Calculated properties

PBE0@PBE run on Ga2BiSbTe6, ultrathin sheet (remark: doubtful) finished: valence band maximum below the vacuum level = 5.86 eV
HSE06@PBE run on monoclinic SnGe2Te3(010) surface [Cm, no. 8], 8.5 Å thick finished: electron affinity χ = 3.74 eV
DFT-PBEsol run on tetragonal ordered Ge0.5Si0.5O2(110) surface [I41md, no. 109], 8.6 Å thick finished: average nearest-neighbor distance = 1.768 Å, film thickness t from the outermost nuclear positions = 8.368 Å, shortest interatomic contact = 1.704 Å
HSE03 run on rhombohedral ordered In0.6Al0.4As(11-20) surface [R3m, no. 160], 4.2 Å thick finished: electron affinity χ = 3.45 eV
DFT-PBEsol run on orthorhombic Hf3MoN4 [Pmn21, no. 31], niobium-on-hafnium substitution (Nb_Hf) (site 1 of 3), 16.7% Nb-doped finished: mean density of states in a window of roughly ±0.4 eV centred on EF = 0.351 states/eV per atom
DFT (LDA) run on L12 ScPt3 [Pm-3m, no. 221], lithium-on-platinum substitution (Li_Pt), 16.7% Li-doped (remark: doubtful) finished: mean density of states in a window of roughly ±0.4 eV centred on EF = 0.319 states/eV per atom
DFT-r2SCAN run on hexagonal KSrCO3F(11-20) surface [P-6m2, no. 187], 13.1 Å thick finished: electron affinity χ = 1.46 eV
DFT-r2SCAN run on monoclinic ordered Ga0.5Al0.5B2N3 [Cm, no. 8], neutral nitrogen-site vacancy (V_N) (site 6 of 6), 36-atom simulation cell finished: total spin magnetic moment of the cell = 1 μB, maximum atom-resolved spin moment = 0.095 μB
PBE+D3 run on orthorhombic ordered Al0.5In0.5P0.75As0.25 [Amm2, no. 38] (remark: doubtful: it includes the strain energy of another functional's geometry) finished: ΔEf = -0.40 eV atom⁻¹
DFT-PBE run on FeB-type titanium monosilicide [Pnma, no. 62] (remark: doubtful: the average over energy may be far from the value at the Fermi level itself, and can even change the other way) finished: mean density of states in a window of roughly ±0.4 eV centred on EF = 0.422 states/eV per atom
PET-OMAD-S (machine-learned potential) run on monoclinic CuIn2(010) surface [C2/m, no. 12], 6.9 Å thick finished: surface energy γ = 0.58 J/m²
DFT-PBEsol run on AgGaTe2 [I-42d], (110) surface, 8.9 Å film finished: average nearest-neighbor distance = 2.621 Å, film thickness t from the outermost nuclear positions = 7.753 Å, shortest interatomic contact = 2.522 Å
SCAN run on K2PtCl6-type rubidium hexachlorotitanate(IV), (111) facet, 5.9 Å thick (remark: doubtful: it includes the strain energy of another functional's geometry) finished: surface energy γ = 0.09 J/m²
DFT-r2SCAN run on orthorhombic Cs2Pt3Se4 [Fmmm, no. 69] finished: volume = 30.0 Å^3/atom
PBE+D3(BJ) run on Li2ReCl6 [R-3] finished: ΔEf = -1.30 eV atom⁻¹
DFT (LDA) run on tetragonal TiCoNiSi6 [I4mm, no. 107] finished: lattice parameter along the a axis = 3.602 Å, c = 18.84 Å, ρ_calc = 4.537 g/cm³, average nearest-neighbor distance = 2.318 Å, shortest interatomic contact = 2.239 Å
r²SCAN+D4+SOC run on trigonal Zn2PCl [P3m1, no. 156] finished: calculated VBM–CBM gap = 0.00 eV
DFT-PBEsol run on orthorhombic PdAuIn4Sb4(010) surface [C222, no. 21], 11.8 Å thick finished: vacuum work function = 4.23 eV
AM05 run on hexagonal Cu2SnBi [P-6m2, no. 187], arsenic-on-tin substitution (As_Sn), sublattice concentration 1/8 (remark: doubtful: it includes the strain energy of another functional's geometry) finished: substitutional energy = 0.22 eV
DFT-HSE06 run on wurtzite cadmium monosulfide, arsenic-on-sulfur substitution (As_S), 5.56% As-doped, under -0.8% (0001) epitaxial strain finished: calculated largest energy gap near the Fermi level = 0.987 eV, calculated occupied-unoccupied gap = 0.552 eV, total spin magnetic moment of the cell = 1 μB, maximum atom-resolved spin moment = 0.280 μB [measured: undoped CdS (P63mc): band gap 2.4 eV (bulk)]
DFT-PBE run on MgZnF4 [Cmmm], (100) surface, 10.1 Å film finished: electron affinity χ = 4.62 eV
DFT-HSE06 run on tetragonal Ba2ZnGe2O7 [P-421m, no. 113], neutral barium-site vacancy (V_Ba), 24-atom simulation cell finished: calculated largest energy gap near the Fermi level = 3.983 eV, calculated occupied-unoccupied gap = 0.390 eV, total spin magnetic moment of the cell = 2 μB, maximum atom-resolved spin moment = 0.276 μB
SevenNet-l3i5 (machine-learned potential) run on rhombohedral ScIn2GaO6 [R3, no. 146] finished: Debye temperature from elastic constants = 477.1 K
LAK run on monoclinic gallium sesquiselenide(010) surface, 17.5 Å thick finished: electron affinity χ = 3.82 eV
TPSS run on PdPb2 [I4/mcm] finished: mean density of states in a window of roughly ±0.4 eV centred on EF = 0.469 states/eV per atom
rev-vdW-DF2 run on orthorhombic palladium disulfide [Pbca, no. 61], neutral sulfur-on-palladium antisite defect (S_Pd), 24-atom cell, Pd-rich growth conditions finished: E_form = 2.49 eV
PBE0@PBE run on orthorhombic Mg2ZnO3(010) surface [Immm, no. 71], 6.4 Å thick finished: calculated Eg (direct) = 4.738 eV
DFT-PBE run on monoclinic ordered In0.4Ga0.6As(100) surface [C2, no. 5], 13.8 Å thick finished: electron affinity χ = 3.80 eV
HSE06@PBE run on alpha-quartz silicon(IV) oxide(10-10) surface, 15.9 Å thick finished: calculated VBM–CBM gap = 4.39 eV [measured: bulk SiO2 (quartz, P3121): band gap 9.0 eV (approximate)]
DFT-PBEsol run on BiSbTe3, ultrathin sheet, in-plane strain εxx = εyy = +0.8% finished: electron affinity χ = 4.52 eV
MACE-MPA-0 (machine-learned potential) run on CdMgHg2STe3 [Pm] finished: volume = 33.7 Å^3/atom
PBE+D3 run on hexagonal La2O3 [P-3m1], F substituting for O (6-fold site), under +1.5% of biaxial strain in the (0001) plane, 1 in 18 finished: calculated largest energy gap near the Fermi level = 3.444 eV, calculated occupied-unoccupied gap = 0.000 eV [measured: undoped La2O3 (P-3m1): band gap 5.34 eV (optical spectra)]